Computed values

crystal & symmetry & case & theory & remark & result & experiment \\
\hline
Ga$_{2}$Cu & Fm-3m & - & r2SCAN & - & net magnetic moment μ 0.00 Bohr magnetons per atom & - \\
Al$_{4}$ZnON$_{4}$ & R3m & temperature: 300, grain: 20 & Boltzmann equation in PET-MAD, on a structure that the potential relaxed and DFT didn't & - & mean LTC at room temperature (phonon Boltzmann equation, machine-learned force field) 65.16 W m⁻¹ K⁻¹; average isotopically pure lattice thermal conductivity at room temperature (BTE, machine-learning potential) 66.89 W m⁻¹ K⁻¹; phonon ⟨Γ/ω⟩ at room temperature (MLIP, BTE) 0.40 %; MLIP-BTE fraction of phonon thermal conductivity arising from intermode tunneling at room temperature 2.00 %; four-phonon scattering fraction for heat-carrying phonons at room temperature (BTE, MLIP) 4.0 %; MFP below which phonons contribute 50% of κ$_{lat}$ at room temperature (ML potential, BTE) 73.5 nm & - \\
Ru2HfSi & Fm-3m & temperature: 300 & Boltzmann equation in r2SCAN+rVV10 & - & mean phonon thermal conductivity κ$_{ph}$ at room temperature calculated using r2SCAN with van der Waals corrections 17.0 W m⁻¹ K⁻¹; smallest eigenvalue of the κ$_{L}$ tensor at room temperature (r2SCAN-BTE) 16.99 W m⁻¹ K⁻¹; max-to-min anisotropy ratio of the phonon thermal conductivity at room temperature from r²SCAN BTE calculations 1.00; mean fractional phonon linewidth at room temperature from r²SCAN Boltzmann transport calculations 0.54 %; proportion of κ$_{L}$ due to wave-like phonon tunnelling at room temperature (Boltzmann equation, r2SCAN) 0.77 % & - \\
Ni$_{3}$Fe$_{3}$Mn$_{2}$ & R-3m & - & r2SCAN & - & bulk modulus 163 GPa & - \\
Be$_{2}$Ni$_{3}$Si$_{2}$ & R3m & - & r2SCAN & - & bulk modulus 185 GPa & - \\
larnite (Ca$_{2}$SiO$_{4}$) & - & - & HSE06 & - & computed E$_{g}$ 6.65 eV & - \\
HgGeSe & P2$_{1}$/m & (110)-oriented surface & r2SCAN+rVV10 & - & work function Φ 4.08 eV & - \\
Y$_{4}$Si$_{3}$ & I-43d & (100)-oriented surface & r2SCAN & - & γ$_{surf}$ 1.29 J/m² & - \\
MoSe$_{2}$ & R3m & - & HSE06+D3 & without LO-TO splitting & highest Γ-point phonon frequency 375 cm^-1 & MoSe2 (bilayer, P63/mmc): highest zone-centre phonon 354 cm⁻¹ (few layers, 2 layers, 4 K, near-resonant Raman) \\
NiAs$_{2}$O$_{6}$ & P-31m & - & r2SCAN+U+rVV10 & - & bulk modulus 182 GPa & - \\
LuCu & Pm-3m & - & PBEsol & - & net magnetic moment μ 0.00 Bohr magnetons per atom & - \\
WRuOs & Ama2 & (013) surface & r2SCAN & - & γ$_{surf}$ 2.91 J/m² & - \\